Calculated properties

Calculations on VOsIrZn (space group F-43m) (temperature: 1600) with PET-MAD yield a maximum minus minimum axial CTE (300–1600 K, uMLIP MD) of 0.0 ppm/K. With r²SCAN, we obtain for FeRh3(100) (space group Pm-3m) a surface energy of 2.5 J m⁻². Calculations on Pb4CdSe5 (space group R-3m) with r²SCAN+rVV10 yield a density of 8.04 g/cc and a crystal binding energy relative to isolated atoms of 3.39 eV atom⁻¹. Calculations on the (11-20) surface of BaSrNF (space group R3m) with r²SCAN+rVV10 (remark: a learned potential puts a cut that couldn't be used 0.28 J/m² lower) yield a depth of the valence band maximum below the vacuum level in semilocal DFT of 2.32 eV and an electron affinity (semilocal DFT) of 0.61 eV. With r²SCAN, we obtain for Nb5Si2S4 (space group I4/mcm) a G of 26 GPa and a Young's modulus of 66 GPa. With r²SCAN, we obtain for Ta (space group Pm-3n) a density of 16.24 g/cc, an energy relative to the most stable decomposition products of 26 meV atom⁻¹, a crystal binding energy relative to isolated atoms of 7.94 eV atom⁻¹ and a D(EF) of 0.48 per eV per atom. In the lab, Ta (Im-3m) shows a density of 16.6 g/cm³ (bulk) and a cohesive energy of 186.9 kcal/mol (heat of atomization). With optB86b-vdW, we obtain for Bi (space group Fmmm) a volume of 33 Å³/atom. As measured, Bi (R-3m) has a volume of 35.07 Å³/atom (78 K, diffraction). With HSE, we obtain for NaSrWReO8 (space group I-4) a volume of 15 Å³/atom. Calculations on CaAu2HfO4 (space group P2/m) with r²SCAN yield a volume of 15 Å³/atom. With r²SCAN, we obtain for ScW2Mo(210) (space group F-43m) a surface energy of 2.4 J m⁻². Calculations on Ba23GeSb8(BO3)8 (space group P3m1) with r²SCAN yield a formation enthalpy of -2.5 eV atom⁻¹. Calculations on Y2Zn4ThO4S5 (space group P-4m2) with r²SCAN yield a r2SCAN high-frequency relative permittivity of 5.26. With r²SCAN+rVV10, we obtain for Ra2P2S6 (space group C2/m) (spin-restricted) a computed smallest direct band-gap energy Eg,dir of 2.28 eV. With r²SCANh, we obtain for LaAs (space group F-43m) a net magnetization of 0.0 μB/atom. Calculations on HgTiO3 (space group R-3) with r²SCAN+U yield a computed bandgap energy of 2.0 eV. With r²SCAN+rVV10, we obtain for Mg7GeSe2S6 (space group Fm-3m) a net magnetization of 0.0 μB/atom.